Calculated properties

Task: estimate the r²SCAN result for TaNbCuAl3 (#160).
Answer: volume 15.0 Å³/atom

Task: estimate the GGA-PBEsol result for Pb2HfZrO6 (Imm2).
Answer: hole mass (harmonic mean over directions) 1.275 m_e

Q: What does HSE give for Sn4Ge7Si (#156) ((0001)-plane biaxial strain: -1%)?
A: The density of states within about 0.4 eV of the Fermi level is 0.113 states/eV per atom, the energy relative to the unstrained cell is 2.431 meV/atom and the mean in-plane stress, positive in tension is -1.371 GPa.

Task: estimate the GFN1-xTB (tight binding) result for GeSi5 (#119) (under uniaxial strain of -0.8% in the [001] direction).
Answer: energy relative to the unstrained cell 0.375 meV/atom and uniaxial stress, positive in tension -0.669 GPa

Q: What does SCAN+rVV10 give for CaAl2Ge2O8 (#147)?
A: The electron effective mass is 0.44 m_e.

Q: What does BEEF-vdW give for IrPTe (#29)?
A: The electron effective mass is 0.76 m_e.

Task: estimate the GGA-PBEsol result for SnGeAs2 (I-42d).
Answer: volume 23.9 Å³/atom

Task: estimate the r²SCAN+D3(BJ) result for CsHO (#36) ((001)-plane biaxial strain: +1.5%) (remark: without LO-TO splitting).
Answer: highest zone-center phonon 3608 cm-1

Task: estimate the PET-OMat-S+D3(BJ) (machine-learned potential) result for AgHg2ScSe3S (#8).
Answer: lowest optical phonon at the zone centre (negative if imaginary) 15.44 cm⁻¹

Task: estimate the PET-OMat-S (machine-learned potential) result for C15 NbCr2 (under uniaxial strain of -2.4% in the [110] direction).
Answer: energy relative to the unstrained cell 4.372 meV/atom and uniaxial stress, positive in tension -4.210 GPa

Task: estimate the B3LYP result for SnGe2SiO8 (#12).
Answer: volume 9.7 Å³/atom

Q: What does PET-MAD-S 1.6+D3(BJ) (machine-learned potential) give for KRbMg3GeP4 (#3) (under uniaxial strain of -2.4% in the [001] direction)?
A: The volume is 24.1 Å³/atom.

Q: What does WC give for MoNi2Al (#123)?
A: The density of states within about 0.2 eV of the Fermi level is 0.856 states/eV per atom.

Task: estimate the MS2 result for Ba2SrInO (P4/mmm).
Answer: density of states within about 0.2 eV of the Fermi level 0.718 states/eV per atom

Task: estimate the r²SCAN result for AgZn2GaSe4 (#121).
Answer: volume 23.8 Å³/atom

Task: estimate the HSE06+D3 result for TiAs2O6F2 (#164).
Answer: computed band gap 4.28 eV

Q: What does SG4 give for beta-CoGa (+2% strain along [001], no Poisson relaxation) (remark: without LO-TO splitting)?
A: The highest zone-center phonon is 240 cm-1.

Task: estimate the r²SCAN+SOC result for MoIr3 (#194).
Answer: formation energy -0.35 eV/atom

Task: estimate the r²SCAN result for CaWO4 (P2/c) (-1.6% biaxial strain in the (100) plane).
Answer: volume 12.5 Å³/atom
Experimentally, unstrained CaWO4 (I41/a) has a volume of 13.03 Å³/atom (diffraction).

Task: estimate the HSE result for Mg2AsSbO6 (#148).
Answer: computed smallest direct gap 3.092 eV and hole mass (harmonic mean over directions) 1.101 m_e

Task: estimate the GGA-PBEsol result for FeCo3Pt2 (#10).
Answer: lowest optical phonon at the zone centre (negative if imaginary) 73.26 cm⁻¹

Q: What does DFT-LDA give for TiRhPtAl (#119) (using the TiCoPtAl cell parameters)?
A: The mean Fermi velocity is 2.942 10⁵ m/s.

Task: estimate the N12 result for B4PBiSb2 (#160).
Answer: shear modulus (Hill average) 88.70 GPa, Young's modulus (Hill average) 208.7 GPa, elastic constant C11 230.8 GPa, elastic constant C12 49.33 GPa and elastic constant C13 35.73 GPa

Q: What does SCAN give for orthorhombic SnSe (#62) (under uniaxial strain of -1.6% in the [100] direction)?
A: The computed band gap is 0.82 eV.
Experiment gives unstrained SnSe (orthorhombic GeS type, Pnma) a band gap of 0.9 eV.

Q: What does r²SCAN give for Ti2InAl3 (#65)?
A: The volume is 16.9 Å³/atom.

Q: What does GGA-PBEsol give for SrMoSe4 (I41/a)?
A: The computed band gap is 0.22 eV.

Task: estimate the HISS result for AlLa (Pm-3m) (on the lattice of MgLa).
Answer: computed band gap 0.00 eV
Experiment gives unstrained AlLa (Cmcm) a band gap of 0 eV (a metal, no gap).

Q: What does GGA-PBEsol give for MgFeNi2C (#123) (under uniaxial strain of -1.5% in the [100] direction)?
A: The volume is 10.5 Å³/atom.

Task: estimate the HSE result for Y2SiS (#166).
Answer: computed band gap 0.00 eV

Q: What does GGA-PBEsol give for La2CF2 (#164)?
A: The volume is 17.7 Å³/atom.

Q: What does PET-MAD-S 1.6 (machine-learned potential) give for YAu2Si2 (I4/mmm)?
A: The volume is 18.4 Å³/atom.

Task: estimate the GGA-PBEsol result for Au2AgCu (#71).
Answer: lowest optical phonon at the zone centre (negative if imaginary) 82.78 cm⁻¹, electron-phonon coupling constant λ 0.171 and electrons' mean free path at 300 K 35.30 nm